First-principles data

vacancy-ordered double perovskite Cs2SnCl6 [Fm-3m, cubic]
functional: DFT (LDA)
V/N: 28 Å³ per atom
lab value: volume = 30.97 Å³/atom (diffraction)

AuBiNb2O6 [Pmm2]
functional: DFT-PBEsol
V/N: 13 Å³ per atom

AlB2 [P6/mmm, hexagonal], under biaxial strain of -1.5% in the (0001) plane
functional: MACE-MPA-0 (machine-learned potential)
V/N: 8 Å³ per atom

Ni3Au2Cd3 [Pmmm, orthorhombic], under biaxial strain of -0.8% in the (001) plane
functional: DFT-r2SCAN
V/N: 15 Å³ per atom

InSbS2 [R-3m]
functional: PET-OMAD-S (machine-learned potential)
V/N: 24 Å³ per atom

B1 ZnO, +2% [110] uniaxial strain
functional: SevenNet-l3i5+D3(BJ) (machine-learned potential)
V/N: 10 Å³ per atom
lab value: unstrained ZnO (P63mc): volume = 11.90 Å³/atom (293 K, diffraction)

LiAuS2 [Pnnm, orthorhombic]
functional: DFT (LDA)
V/N: 18 Å³ per atom

BaHg2PAs [P4mm]
functional: PET-OMAD-S (machine-learned potential)
V/N: 29 Å³ per atom

Fe [Im-3m, cubic], under biaxial strain of -1.6% in the (001) plane
functional: MACE-MPA-0 (machine-learned potential)
V/N: 12 Å³ per atom
lab value: unstrained Fe (Im-3m): volume = 11.84 Å³/atom (diffraction)

SnSiO4 [P21, monoclinic], +2.4% [100] uniaxial strain
functional: MACE-MPA-0 (machine-learned potential)
V/N: 16 Å³ per atom

willemite-II Si3N4
functional: SevenNet-l3i5 (machine-learned potential)
V/N: 10 Å³ per atom
lab value: Si3N4 (P63/m): volume = 10.39 Å³/atom (200 K, diffraction)

TiWSi4 [F222, orthorhombic], under biaxial strain of -1.6% in the (001) plane
functional: DFT-PBEsol
V/N: 13 Å³ per atom

GaAlAs2 [P3m1, trigonal], P3m1 site ordering, fraction of unlike pairs = 50%
functional: DFT-PBE
V/N: 24 Å³ per atom

TiWAl [P-6m2, hexagonal], P = 7.5 GPa
functional: DFT-r2SCAN
V/N: 15 Å³ per atom

TaSbO5 [P2/m, monoclinic], under biaxial strain of +2.4% in the (001) plane
functional: PET-MAD-S 1.6 (machine-learned potential)
V/N: 13 Å³ per atom

SnGe2Si3N8 [Pm, monoclinic]
functional: DFT-r2SCAN
V/N: 12 Å³ per atom